First-principles data

[DFT (PBEsol)] (112̄0) Cd₂SSe surface in R3m, 8.4 Å thick film: IP = 5.84 eV
[PBE+D3(BJ)] LiBiCl₄ in C2/m, nanosheet, 1L: IP = 7.47 eV
[r2SCAN+SOC] (112̄0) CuPt-ordered Ga₂AsSb surface, 10.4 Å thick film: IP = 4.82 eV
[DFT (PBEsol)] InAs, (110) film, about 11 Å thick, with P for the outermost As: IP = 5.02 eV
[r2SCAN+rVV10] β-MgCl2 in P-3m1, sheet, 4 layers: IP = 8.43 eV
[HSE06@PBE] orthorhombic GeS in Pnma, nanosheet, thickness of 4 layers: IP = 5.24 eV; vs lab value: GeS (orthorhombic layered, Pnma): ionisation energy 5.74 eV (XPS)
[HSE06@PBE] CsRbO2 in Imm2, (100) surface, 4.2 Å film: IP = 3.23 eV
[DFT (r2SCAN)] (112̄0) In₂Al₃P₄As surface in R3m, 6.0 Å thick film: IP = 5.68 eV
[DFT (r2SCAN)] (111) vacancy-ordered double perovskite Cs₂TeI₆ surface, 20.1 Å thick film: IP = 5.88 eV
[LAK] (001) TiGe₂O₆ surface in C2, 11.6 Å thick film: IP = 8.76 eV
[DFT (LDA)] (110) SnPtS₄ surface in Imma, 10.2 Å thick film: IP = 6.03 eV
[DFT (PBEsol)] (001) YNbO₄ surface in P2₁, 5.3 Å thick film: IP = 3.62 eV